Crystal & Symmetry & Case & Method & Cell volume per atom [A^3/atom] & measured \\
\hline
tetragonal SnSe & P4/nmm, tetragonal & - & rev-vdW-DF2 & 27.5 & SnSe (Fm-3m): volume 27.27 Å³/atom (diffraction) \\
1T-HfS$_{2}$ & P$\bar{3}$m1, trigonal & - & PBE+D3(BJ) & 21.5 & - \\
TiSiO4 & F-43m & - & PBEsol & 20.8 & - \\
monoclinic In$_{2}$AlSc$_{3}$N$_{6}$ & C2/m, monoclinic & - & LDA & 11.0 & - \\
tetragonal SnInLa$_{4}$Si$_{4}$ & P4/m, tetragonal & P = 4.5 GPa & PBE & 23.9 & - \\
monoclinic NaSb & P2$_{1}$/c, monoclinic & uniaxial [100] strain of -3% & PET-OMat-S (machine-learned potential) & 30.4 & unstrained NaSb (P21/c): volume 29.80 Å³/atom (diffraction) \\
monoclinic NiCoSi$_{4}$ & C2/m, monoclinic & (010) plane strained biaxially by -1.5% & LDA & 12.1 & - \\
orthorhombic Ni$_{2}$CoSi$_{6}$ & Immm, orthorhombic & - & MACE-MPA-0 (machine-learned potential) & 13.2 & - \\